Boltzmann equation in r²SCAN run on tetragonal CuHg2AlTe4 (I-42m), temperature: 300 finished: direction-averaged lattice contribution to the thermal conductivity at 300 K from Boltzmann transport theory at the r2SCAN level = 1.53 W/(m·K), smallest eigenvalue of the κL tensor at 300 K (r2SCAN-BTE) = 1.06 W/(m·K), ratio of κL in the most conductive direction to that in the least conductive at 300 K (Boltzmann transport, r²SCAN) = 1.68, r2SCAN Boltzmann-equation mean phonon linewidth relative to frequency at 300 K = 4.00 %, fractional contribution of intermode tunnelling to κph at T = 300 K from the phonon Boltzmann equation in r2SCAN = 5.38 %
strained cells' levels (r²SCAN, without spin-orbit coupling) run on triclinic BiGa2Ge4SbTe12 (P1), temperature: 600, bands: hse06, carriers: holes, doping: 19 finished: valence-band deformation potential = 1.7 eV
r²SCAN+rVV10 run on Zn4Al13O22(NO2)2F (P-1) finished: computed band-gap energy = 1.54 eV
r²SCAN+rVV10 run on beta-GeBr4 finished: volume per atom = 33.4 A^3/atom; vs measured: volume = 34.68 Å³/atom (93 K, diffraction)